First-principles data

compound, symmetry, functional, volume per atom [A^3/atom], measured
C15H15ClN4O4, P-1, r2SCAN+rVV10, 9.5, -
Hf2VCo3, R-3m, DFT-r2SCAN, 13.8, -
SrRhC2, P41, DFT-r2SCAN, 15.4, -
CsYCuBr6, P1, r2SCAN+U+rVV10, 33.0, -
Sc2Te3, C2/c, r2SCAN+rVV10, 29.7, "Sc2Te3 (Fddd): volume = 29.41 Å³/atom (298 K, diffraction)"
SrCu3Sn2, C2/m, DFT-r2SCAN, 21.0, -
Sr2CaRuO6, P21/c, DFT-r2SCAN, 13.6, -
Ti3Al2O, P4132, DFT-r2SCAN, 13.6, -
Pd12Pt5Au, C2/m, DFT-r2SCAN, 15.2, -
ScHfZnIn, P4mm, DFT-r2SCAN, 19.9, -
Ni3Ti2Te3O16, Cm, r2SCAN+U, 12.1, -
Ti3W, Cmcm, DFT-r2SCAN, 16.5, -
Sc2CoGa, Fm-3m, DFT-r2SCAN, 17.4, -
TiNi9Sn2, P4/mmm, DFT-r2SCAN, 12.2, -
CoRh3, P63/mmc, DFT-r2SCAN, 13.2, -
CaScRh4, F-43m, DFT-r2SCAN, 16.8, -
Ti3MnIr2, P4/mmm, DFT-r2SCAN, 14.2, -
La5NiFe4O15, C2/m, r2SCAN+U, 12.0, -
Ni7Pt5, P2, DFT-r2SCAN, 12.9, -
Er4I5, C2/m, r2SCAN+rVV10, 33.1, volume = 34.12 Å³/atom (diffraction)
C12H15ClFN, P21, r2SCAN+rVV10, 9.7, -
ScTaN2, R3m, DFT-r2SCAN, 10.9, -
SrP2O6 (strontium metaphosphate), P21, DFT-r2SCAN, 14.2, SrP2O6 (P21/c): volume = 13.76 Å³/atom (diffraction)
KMnPO3F3, P21/c, r2SCAN+U, 13.3, "volume = 13.12 Å³/atom (120 K, diffraction)"